r2SCAN run on In3Ga2Te5 (space group I4/mmm) finished: formation enthalpy = -0.31 eV/atom
r2SCAN run on CuFeSb (space group P4/nmm) finished: formation enthalpy = 0.05 eV/atom
r2SCAN run on MgCd3ZnTe5 (magnesium cadmium zinc telluride) (space group R3m) finished: formation enthalpy = -0.65 eV/atom
r2SCAN-L run on ScPdSi (space group P-6m2) (remark: doubtful: it includes the strain energy of another functional's geometry) finished: formation enthalpy = -0.87 eV/atom
PET-OMat-S (machine-learned potential) run on NiZrP2 (nickel zirconium phosphide) (space group P4/nmm) finished: formation enthalpy = -0.97 eV/atom
PBEsol run on Ba2Mg6SiGe2 (space group Amm2) finished: formation enthalpy = -0.33 eV/atom
SevenNet-l3i5 (machine-learned potential) run on Rb2TcCl2Br4 (space group I4/mmm) finished: formation enthalpy = -1.23 eV/atom
PBEsol run on SnSiCo6Ge4 (space group P6/mmm) finished: formation enthalpy = -0.29 eV/atom
vdW-DF3-opt1 run on RuIrCuAl (space group P4mm) (remark: doubtful: it includes the strain energy of another functional's geometry) finished: formation enthalpy = -0.18 eV/atom
PBEsol run on Sr7CaNi4 (space group P1) finished: formation enthalpy = -0.03 eV/atom
PBEsol run on TlPbBr3 (space group Cmcm) finished: formation enthalpy = -0.99 eV/atom
HSE06 run on PbSn2Se2Te (space group P3m1) finished: formation enthalpy = -0.41 eV/atom
HSE06 run on KSn2Se2S2 (space group P1) finished: formation enthalpy = -0.68 eV/atom
SOGGA run on MnAu6Ag2 intermetallic (space group C2/m) (remark: doubtful: it includes the strain energy of another functional's geometry) finished: formation enthalpy = -0.05 eV/atom
r2SCAN+rVV10 run on Y6In3O2 (yttrium indium oxide) (space group I4/mmm) finished: formation enthalpy = -1.53 eV/atom
r2SCAN+rVV10 run on ThNiSi (thorium nickel silicide) (space group I4_1md) finished: formation enthalpy = -0.84 eV/atom
SevenNet-l3i5 (machine-learned potential) run on Pd3Sn intermetallic (space group I4/mmm) finished: formation enthalpy = -0.50 eV/atom
r2SCAN+SOC run on SrGaBi (space group Pnma) finished: formation enthalpy = -0.66 eV/atom
HSE06 run on Sc2LiAlGa intermetallic (space group Pmc2_1) finished: formation enthalpy = -0.39 eV/atom
HSE06 run on PbZn3SSe3 (space group Pmm2) finished: formation enthalpy = -0.69 eV/atom
PBEsol run on Mg4Pt2GaGe (space group P-6m2) finished: formation enthalpy = -0.63 eV/atom
PBEsol run on ordered CdSe0.5Te0.5 (space group I-42d) finished: formation enthalpy = -0.46 eV/atom
PBEsol run on Ga2AlPAs2 (space group Imm2) finished: formation enthalpy = -0.38 eV/atom
LAK run on CsY2Br7 (cesium yttrium bromide) (space group Cmmm) (remark: doubtful: it includes the strain energy of another functional's geometry) finished: formation enthalpy = -2.28 eV/atom
r2SCAN+SOC run on Mg4Pt3 intermetallic (space group R-3m) finished: formation enthalpy = -0.76 eV/atom
r2SCAN run on Ge2BiSbSe5 (space group Cm) finished: formation enthalpy = -0.23 eV/atom
BEEF-vdW run on CuAu3 intermetallic (space group P6_3/mmc) (remark: doubtful: it includes the strain energy of another functional's geometry) finished: formation enthalpy = 0.02 eV/atom [experimental value: CuAu3 (phase not stated): formation enthalpy = -0.0417 eV/atom (298 K)]
MACE-MPA-0+D3(BJ) (machine-learned potential) run on LuSbI6 (space group C2), sheet, 1 layer finished: formation enthalpy = -1.15 eV/atom
BEEF-vdW run on Sc2Al3Si2 (scandium aluminum silicide) (space group C2/m) finished: formation enthalpy = -0.51 eV/atom
PBEsol run on Sc6BiSb2Se3 (space group C2/m) finished: formation enthalpy = -1.28 eV/atom
PBEsol run on MnP-type rhodium monogermanide finished: formation enthalpy = -0.59 eV/atom [experimental value: formation enthalpy = -113.8 kJ/mol (direct synthesis calorimetry)]
PBEsol run on CuInSnTe4 (copper indium tin telluride) (space group I-4) finished: formation enthalpy = -0.17 eV/atom